RuHfSr2O6 (space group C2/m, No. 12), (001) in-plane biaxial strain of +4.5% / vdW-DF-cx / N(E) within ~0.2 eV of EF: 0.290 states/eV per atom / spin polarization around the Fermi energy: -93.24 % / maximum local spin moment: 1.379 μB
Zn4CdCaO6 (space group Cm, No. 8) / DFT-r2SCAN (remark: doubtful: it includes the strain energy of another functional's geometry) / E_f: -1.73 eV atom⁻¹
PbCaP (space group P-6m2, No. 187) / MACE-MPA-0 (machine-learned potential) (remark: without LO-TO splitting) / ω_max(Γ): 155 cm^-1
bismuth sodium titanate (space group P4mm, No. 99) / DFT-PBE / lowest zone-centre optic mode frequency (negative when imaginary): 82.19 cm^-1 / average electronic part of the relative permittivity: 5.197 / isotropically averaged refractive index n(λ → ∞): 2.280 / birefringence Δn (ne − no): -0.091; vs measured: Na0.5Bi0.5TiO3 (alloy, R3c): refractive index = 2.346 (film, at 2066 nm, ellipsometry)
PbGe2SiO8 (space group C2, No. 5), +0.5% uniaxial strain parallel to [100] / SevenNet-l3i5 (machine-learned potential) / volume per atom: 16.5 Å³ per atom
WNbTa4CN5 (space group Pm, No. 6), +0.75% uniaxial strain parallel to [010] / DFT-PBE / calculated band gap: 0.00 eV
C15 Pd2Ca / DFT-PBEsol / volumetric mass density: 7.633 g/cc / average distance from each atom to its closest neighbor: 2.844 Å / cell parameter a: 7.607 Å / average distance from the Ca site to its 16 nearest neighbors: 3.189 Å; vs measured: a = 7.652 Å (C15)
merenskyite (palladium ditelluride), same cell size and shape as NiTe2 / WC / calculated band gap: 0.00 eV; vs measured: unstrained PdTe2 (P-3m1): band gap = 0 eV (a metal, no gap)
SnCoAg2 (space group Fm-3m, No. 225) / DFT-PBE / N(E) within ~0.2 eV of EF: 0.798 states/eV per atom / average Fermi velocity: 3.421 10⁵ m/s / spin polarization around the Fermi energy: -62.54 % / maximum local spin moment: 1.589 μB
Ba2SrCr2O7 (space group I4/mmm) / PBE+U / cell parameter a: 3.980 Å / c-axis lattice parameter: 20.85 Å
AlScLa2O6 (space group P2_1/c, No. 14) / r²SCANh / calculated smallest valence-to-conduction band gap at the same k-point: 5.948 eV
GeZrTi2O8 (space group Cmm2, No. 35) / GW (G0W0@PBEsol) / calculated smallest valence-to-conduction band gap at the same k-point: 3.185 eV